{"formula": "NaHg2GaTe4", "sg": "I-42m, #121", "xc": "PBEsol", "volume [Å³ per atom]": 34.1}
{"formula": "fct FePt", "case": "uniaxial [100] strain of +1%", "xc": "PET-OMat-S (machine-learned potential)", "volume [Å³ per atom]": 14.1, "measured": "unstrained FePt (P4/mmm): volume 13.80 Å³/atom (diffraction)"}